Calculated properties

formula, symmetry, system, method, theoretical bandgap energy [eV], lab value
Pb2SeS, R-3m, 2 + 2 superlattice, HSE06, 0.82, "PbS0.5Se0.5 (alloy, Fm-3m): band gap 0.33 eV (300 K)"